| crystal | space group | case | functional | remark | result | experiment |
|---|---|---|---|---|---|---|
| (112̄0) α-molybdenum diboride surface | P6/mmm | d_slab = 10.6 Å | DFT-r2SCAN | - | mean distance to the nearest neighbour 1.944 Å; distance between the film's outermost nuclei 9.201 Å; shortest distance between two atoms 1.686 Å | - |
| ScInAl6N8 | Cm | - | DFT-PBEsol | - | hole mass (harmonic mean over directions) 2.237 m_e; highest zone-centre vibration of the computed cell 806.4 cm⁻¹; energy of mixing from InAl3N4 and ScAl3N4 in the P3m1 structure -6.302 meV/atom | - |
| MoSiC₂ | P6₃mc | - | DFT-PBE | - | formation energy 0.25 eV per atom | - |
| ordered ZrSe₁.₅S₀.₅ | P2₁ | - | GFN1-xTB (tight binding) | doubtful | electron effective mass 5.27 electron masses | - |
| RuIrO₄ | Cmmm | subjected to -1.5% equibiaxial strain parallel to (100), a {110} plane of the underlying tetragonal lattice | DFT-PBEsol | - | lattice constant a 6.232 Å; lattice constant b 6.370 Å; lattice constant c 3.087 Å | - |
| fcc sodium | - | - | DFT-PBEsol | - | volume 36.3 Å³ per atom | Na (Im-3m): volume = 39.49 Å³/atom (293 K, diffraction) |
| PtNi2 | P-3m1 | - | DFT-PBEsol | - | density of states within about 0.4 eV of the Fermi level 1.450 states/eV per atom; spin polarisation near the Fermi level -60.76 %; largest spin moment on one atom 0.737 μB | - |
| (112̄0) ordered In₀.₅Ga₀.₅Bi surface | P3m1 | d_slab = 7.0 Å | DFT-PBE | - | ionization energy 4.45 eV | - |
| hafnium silicate | F4̄3m | - | DFT (LDA) | doubtful: it includes the strain energy of another functional's geometry | formation energy -3.23 eV per atom | HfSiO4 (I41/amd): formation enthalpy = -2050 kJ/mol (powder, 298 K, drop solution calorimetry) |
| VW | Pm3̄m | - | PET-OMat-S (machine-learned potential) | - | volume 14.7 Å³ per atom | - |
| geversite (platinum diantimonide) | - | neutral Sb vacancy, cell size N_atoms = 24 | DFT-r2SCAN | - | density of states within about 0.4 eV of the Fermi level 0.276 states/eV per atom | - |
| Bi₂Sb₂SeTe₅ | - | 2D slab | DFT-PBE | - | lattice constant a 4.322 Å; lattice constant b 7.502 Å; height between the outermost atoms 7.440 Å | - |
| (001) rutile hafnium oxide surface | P4₂/mnm | d_slab = 6.4 Å | DFT-PBE | - | electron affinity 2.26 eV | HfO2 (phase not stated): electron affinity = 2.5 eV |
| MoSSe | Pm | substitutional Sb impurity at the Se site (site 2 of 4), 1/8 substitution | DFT (LDA) | - | substitution energy 1.96 eV | - |
| Al2Sc4InGaN8 | Cmmm | - | DFT-PBEsol | - | formation energy -1.28 eV per atom | - |
| (010) Ga₃NPAs surface | Cm | d_slab = 7.3 Å | r2SCAN+D3(BJ) | - | ionization energy 5.59 eV | - |
| GeZrO₄ | P4/nbm | - | SevenNet-0 (machine-learned potential) | - | elastic Debye temperature 525.4 K | - |
| In₄Ga₂P₃Sb₃ | C2 | - | DFT-PBEsol | - | lattice constant a 18.00 Å; lattice constant b 6.080 Å; lattice constant c 6.043 Å; density 5.307 g/cm³; mean distance to the nearest neighbour 2.509 Å; β of the conventional cell 90.74 ° | - |
| MgAl2 | Cmcm | - | EAM (force field) | - | volume 18.5 Å³ per atom | - |
| lithium bismuthide | P6₃/mmc | neutral Bi vacancy, cell size N_atoms = 24 | r2SCAN+D3(BJ) | doubtful: the moment doesn't fit the electron count, so bands are partly filled on this k-mesh | net spin moment of the cell 0.865 μB; largest spin moment on one atom 0.017 μB | - |
| (100) Y₂AlSi₂ surface | Immm | d_slab = 6.1 Å | DFT-PBEsol | doubtful | density of states within about 0.2 eV of the Fermi level 0.707 states/eV per atom | - |
| HfNbSe₄ | P2/m | - | PBE+D3(BJ) | - | density of states within about 0.2 eV of the Fermi level 0.422 states/eV per atom | - |
| TiBr3 | P-1 | sheet, 1 layer | PBE+D3(BJ) | - | mean distance to the nearest neighbour 2.546 Å; height between the outermost atoms 3.130 Å; lattice constant a 6.265 Å; lattice constant b 10.98 Å | - |
| (112̄0) SnGeSeTe surface | R3m | d_slab = 10.6 Å | MACE-MPA-0 (machine-learned potential) | - | surface energy 0.29 J/m² | - |